Calculated properties

Al2SbAs in P4/mmm | r²SCAN | cell volume per atom 21.0 Å^3/atom
spinel CdIn2O4 in Fd-3m, +2.4% biaxial strain in the (111) plane | PBEsol+D3(BJ) | cell volume per atom 14.3 Å^3/atom; vs measured: unstrained CdIn2O4 (Fd-3m): volume 13.75 Å³/atom (diffraction)
Cs3Bi2Br9 perovskite, +1.5% biaxial strain in the (0001) plane | GGA-PBEsol | cell volume per atom 38.7 Å^3/atom; vs measured: unstrained Cs3Bi2Br9 (P-3m1): volume 38.79 Å³/atom (diffraction)
Sr2AuAs in Fm-3m | HSE | cell volume per atom 27.8 Å^3/atom
CsLaCdTe3 in Cmcm | SevenNet-l3i5 (machine-learned potential) | cell volume per atom 41.8 Å^3/atom; vs measured: volume 39.28 Å³/atom (293 K, diffraction)
KLi2As in R-3m | PET-OMAD-S+D3(BJ) (machine-learned potential) | cell volume per atom 21.2 Å^3/atom
ZrSn3S8 in R-3m | GGA-PBEsol | cell volume per atom 23.2 Å^3/atom
Cs4TlI4Cl in I4, +1.6% uniaxial strain along [100] | LDA | cell volume per atom 48.1 Å^3/atom
SrMg2Au in Cmcm | HSE | cell volume per atom 26.5 Å^3/atom
HfSn2S5Se in Cm, -3% uniaxial strain along [001] | r2SCAN+D3(BJ) | cell volume per atom 23.3 Å^3/atom
In2Ga5P3Sb4 in R3m | PET-OMat-S (machine-learned potential) | cell volume per atom 27.6 Å^3/atom
PdNi3Ge2 in P4mm | GGA-PBEsol | cell volume per atom 12.7 Å^3/atom
Hf4S5Se3 in Pm | rVV10 | cell volume per atom 24.0 Å^3/atom
Ni3GaSi2 in P6/mmm | AM05 | cell volume per atom 12.8 Å^3/atom
Hf2Ru3Sn in P-3m1 | r²SCAN | cell volume per atom 16.6 Å^3/atom
Ti3IrPdIn3 in P-6 | HSE | cell volume per atom 17.8 Å^3/atom
Rh6As3P in Fmm2 | GGA-PBEsol | cell volume per atom 14.8 Å^3/atom
AgGe2P3 in Cm | r²SCAN | cell volume per atom 20.9 Å^3/atom
Zr2N2Se in P63/mmc, at 4 GPa | GGA-PBEsol | cell volume per atom 14.6 Å^3/atom
Ba3MgO in Pm-3m | PET-OMAD-S (machine-learned potential) | cell volume per atom 33.4 Å^3/atom
In5GaP5Bi in Pmm2 | GGA-PBEsol | cell volume per atom 26.2 Å^3/atom
Hf3NbC4 in Pm-3m | MS-PBEl | cell volume per atom 12.1 Å^3/atom
L12 YAl3 | GGA-PBEsol | cell volume per atom 18.8 Å^3/atom
Ga2Al3Sb5 in R3m, at 4 GPa | GGA-PBEsol | cell volume per atom 27.1 Å^3/atom
Cu2HgSnS4 in I-42m, -2.4% uniaxial strain along [100] | LDA | cell volume per atom 20.2 Å^3/atom
TiW5Si4 in P4/mmm | MACE-MPA-0 (machine-learned potential) | cell volume per atom 14.5 Å^3/atom
chalcopyrite GaAlP2 | PBEsol+D3(BJ) | cell volume per atom 20.1 Å^3/atom
Y2TeH4 in R-3m | mBEEF | cell volume per atom 14.0 Å^3/atom
Ba2Ga3Si in Amm2 | HSE | cell volume per atom 28.0 Å^3/atom
Ba2FeWO6 in Fm-3m | r²SCAN | cell volume per atom 13.3 Å^3/atom; vs measured: volume 13.46 Å³/atom (diffraction)
HfSnS2 in R-3m | r2SCAN+SOC | cell volume per atom 23.8 Å^3/atom
AlBAs2 in P-4m2, +1.5% biaxial strain in the (001) plane | HSE | cell volume per atom 18.3 Å^3/atom